Simulation summary

When monoclinic Nb2NF7 (No. 12) is calculated with r2SCAN+D4, the volume is 15 Å³/atom. When tetragonal LiBiOS (No. 129) is calculated with r2SCAN+rVV10, the volume is 18 Å³/atom. We ran r2SCAN+rVV10 on rhombohedral SnNb2Se4 (No. 166) and found that its volume is 23 Å³/atom. When tetragonal ordered PbBr0.5Cl1.5 (No. 115) is calculated with DFT (r2SCAN), the volume is 30 Å³/atom. We ran r2SCAN+rVV10 on monoclinic CsInS2 (No. 15) and found that its volume is 33 Å³/atom. When orthorhombic SbCl3 (No. 62) is calculated with r2SCAN+D3, the volume is 29 Å³/atom. When Th3Ti2N6 (I4/mmm) is calculated with DFT (r2SCAN), the volume is 14 Å³/atom. We ran r2SCAN+rVV10 on orthorhombic K2SrCdSb2 (No. 26) and found that its volume is 33 Å³/atom. We ran hybrid DFT (HSE06) on tetragonal LiGeBO4 (No. 82) and found that its volume is 10 Å³/atom. As measured, it has a volume of 9.99 Å³/atom (diffraction). We ran DFT (r2SCAN) on BaBiBr (P4/nmm) and found that its volume is 36 Å³/atom. We ran DFT (r2SCAN) on HgPb3Sn2 (P-62m) and found that its volume is 29 Å³/atom. When hexagonal ScBe4B (No. 191) is calculated with DFT (r2SCAN), the volume is 10 Å³/atom.